{"compound": "Ru5Mg2B4", "space_group": "Pbam", "method": "r2SCAN meta-GGA", "V/N [Å^3/atom]": 11.2, "experiment": "volume 11.25 Å³/atom (diffraction)"}
{"compound": "Ga6Co7Zr4", "space_group": "Im-3m", "method": "r2SCAN meta-GGA", "V/N [Å^3/atom]": 14.7}